* CsTlCuVTe4 (Cc): r²SCAN+rVV10 calculated least direct gap 0.91 eV
* K₆HgPt(HSO₃)₂(SO₃)₂Cl₄ (No. 1): DFT-r2SCAN net magnetic moment 0.0 μB/atom
* Hf₂SnN MAX phase, compare: mixture: BEEF-vdW formation energy in BEEF-vdW -0.923 eV per atom, spread of the formation energy over BEEF-vdW's ensemble 0.154 eV per atom, spread of the energy above the mixture of its competing phases 22 meV per atom, share of the ensemble in which it lies below the mixture of its competing phases 4 %
* MgHg2Se2S (Cmc21): r²SCAN+rVV10 calculated band gap 0.8 eV
* Sr4Ru3O10 (Cmce): DFT-r2SCAN volume 13 Å³/atom; vs lab value: volume 12.87 Å³/atom (diffraction)
* aluminum metaborate (No. 12): r²SCAN+rVV10 volume 11 Å³/atom
* NdAlO3 (R-3c): DFT-r2SCAN hole mass in the heaviest direction 1.97 mₑ, holes' distance to the next band at their edge 0.85 eV, holes' least distance to the next band, among the states near their edge 0.12 eV, distance from the holes' edge to the other spin's 0.00 eV
* dysprosium aluminate perovskite: PBEsol with Hubbard-I f levels calculated gap in the Hubbard-I limit, where it is zero or a 4f level sets it 5.7 eV